KO$_3$Ta (space group Pm-3m, cubic) | BEEF-vdW | atomic volume 13.1 Å³/atom [measured: volume 12.69 Å³/atom (298 K, diffraction)]
CdO (space group Fm-3m) | RPBE | atomic volume 14.0 Å³/atom [measured: volume 12.95 Å³/atom (diffraction)]
pyrochlore La2Hf2O7 (space group Fd-3m) | r2SCANh | atomic volume 14.2 Å³/atom
D022 TaAl3 (space group I4/mmm) | revPBE+D3 | atomic volume 15.2 Å³/atom [measured: volume 15.75 Å³/atom (293 K, diffraction)]
zincblende ClCu | LDA | atomic volume 17.7 Å³/atom [measured: volume 19.90 Å³/atom (diffraction)]
CuRbSe$_3$Zr (space group Cmcm, orthorhombic) | r2SCAN+rVV10 | atomic volume 24.9 Å³/atom
rock-salt LaSe (space group Fm-3m) | PBEsol | atomic volume 27.3 Å³/atom [measured: volume 27.82 Å³/atom (diffraction)]
CeIn$_3$ (space group Pm-3m, cubic) | vdW-DF-cx | atomic volume 24.9 Å³/atom [measured: volume 25.80 Å³/atom (diffraction)]